| compound | symmetry | case | theory | remark | result | expt. |
|---|---|---|---|---|---|---|
| CsNa2As | Pmmn | neutral Cs vacancy, 32-atom cell, from the pure elements | LDA | doubtful: it includes the strain energy of another functional's geometry | formation energy E_f 1.81 eV | - |
| CaCu2SiS4 | I-42m | neutral Si monovacancy (V_Si), 32-atom cell, μi = μi(pure element) | r2SCAN | - | formation energy E_f 4.55 eV | - |
| Co4Cu | R-3m | - | LDA | - | electronic density of states near the Fermi level (within about 0.2 eV) 0.985 states/eV per atom; DOS spin polarization near EF -62.89 %; largest atomic spin magnetic moment 1.558 μB | - |
| SrGaP | Pnma | - | PBEsol | - | incompressibility 48 GPa | - |
| FrNbF6 | R-3 | (11-20) facet, film 12.2 angstroms in thickness | TM | - | calculated band-gap energy 5.46 eV | - |
| CaNb2Ru3 | P4/mmm | Mo substituting for Nb, 1 in 8 | HSE06 | - | electronic density of states near the Fermi level (within about 0.4 eV) 0.475 states/eV per atom | - |
| Y4HfC4N | I4/m | - | PBEsol | - | atomic volume 14.7 Å^3/atom | - |
| Mg6Ga2N | Fm-3m | (1 1 1) facet, film 19.8 angstroms in thickness | PBEsol | - | work function 3.88 eV | - |
| Rb8Ag4As4SeS15 | P1 | - | r²SCAN50 | - | calculated largest energy gap near the Fermi level 5.254 eV; calculated highest occupied to lowest unoccupied eigenvalue gap 5.254 eV | - |
| orthorhombic BiCrO3 | - | Si-on-Bi substitution (Si_Bi), 1 out of 8 | HSE06 | not the ground state | calculated largest energy gap near the Fermi level 1.337 eV; calculated highest occupied to lowest unoccupied eigenvalue gap 1.337 eV; net spin magnetic moment per cell 23 μB; largest atomic spin magnetic moment 2.563 μB | undoped BiCrO3 (monoclinic distorted perovskite, C2/c): band gap = 1.4 eV (powder, soft X-ray emission and absorption) |
| Fe5Al | C2/m | Pt substituting for Fe (next to 8 Fe), 1 in 20 | HSE06 | - | electronic density of states near the Fermi level (within about 0.4 eV) 0.321 states/eV per atom; DOS spin polarization near EF -26.36 %; net spin magnetic moment per cell 53.82 μB; largest atomic spin magnetic moment 3.126 μB | - |
| SrAg2GaGe | I4mm | - | PBEsol | - | formation energy per atom -0.37 eV/atom | - |
| Ag2Cr3TaS8 | R-3m | neutral Ag monovacancy (V_Ag), supercell size: 28 atoms | mBEEF | - | electronic density of states near the Fermi level (within about 0.4 eV) 0.269 states/eV per atom; DOS spin polarization near EF 49.83 %; net spin magnetic moment per cell 17.28 μB; largest atomic spin magnetic moment 3.044 μB | - |
| Fe3Co5Pd2 | P3m1 | - | r2SCAN | - | cell length a 2.605 Å; lattice constant c 20.67 Å | - |
| RuPd7 | Fm-3m | neutral interstitial O (O_i), ruthenium-rich, 32 atoms/cell | LDA | doubtful: it includes the strain energy of another functional's geometry | formation energy E_f -0.59 eV | - |
| Mo3Cr | P4/mmm | - | PBEsol | - | elastic stiffness constant C33 487.9 GPa; elastic stiffness constant C44 95.00 GPa; Poisson's ratio νH in the Hill approximation 0.313; longitudinal wave velocity of the polycrystalline aggregate 6.639 km s⁻¹; transverse sound velocity vt of the polycrystalline aggregate 3.465 km s⁻¹; elastic-constant Debye temperature TD 474.9 K | - |